Ca2CrWO6 (P21/c) by r2SCAN+U -> average volume per atom 11.4 Å^3/atom
fluorite HfO2 by HSE06 -> average volume per atom 10.8 Å^3/atom [experimental value: volume = 11.15 Å³/atom (diffraction)]